- NaI (sodium iodide) in Fm-3m: GW (G₀W₀@PBE) calculated band gap Eg 5.77 eV; vs measured: band gap = 5.89 eV
- RuPtAgAl in F-43m: DFT-PBE calculated band gap Eg 0.00 eV
- InGaN2 in R-3m, -3% biaxial strain in the (0001) plane: DFT-PBEsol calculated band gap Eg 0.64 eV; vs measured: In0.5Ga0.5N (alloy, wurtzite, P63mc): band gap = 1.75 eV (film, 295 K, optical absorption)
- KLiTe in P4/nmm, +2% uniaxial strain along [001]: GW (G₀W₀@PBE) calculated band gap Eg 3.85 eV
- ZrSiC2 in P3m1: PBE0 calculated band gap Eg 2.16 eV
- Pb2CdTe3 in P-3m1: DFT (LDA) calculated band gap Eg 0.00 eV
- MgZnO2 in R-3m, +1.5% biaxial strain in the (0001) plane: DFT (LDA) calculated band gap Eg 2.73 eV; vs measured: Mg0.5Zn0.5O (alloy): band gap = 4.5 eV (film, metastable solid solution)
- La2S3 in P-3m1: WC calculated band gap Eg 2.13 eV; vs measured: La2S3 (phase not stated): band gap = 2.7 eV
- HfSiC2 in R3m, -2.4% biaxial strain in the (0001) plane: DFT-HSE06 calculated band gap Eg 1.97 eV
- NaPF6 (sodium hexafluorophosphate) in Fm-3m: GW (G₀W₀@PBEsol) calculated band gap Eg 12.62 eV
- double perovskite barium zinc tungstate, at 8 GPa: HSE06@PBE calculated band gap Eg 4.88 eV
- 2H-stannic sulfide in P-3m1, -0.5% biaxial strain in the (0001) plane: PBEsol+D3(BJ) calculated band gap Eg 1.11 eV; vs measured: unstrained SnS2 (hexagonal, P-3m1): band gap = 2.3 eV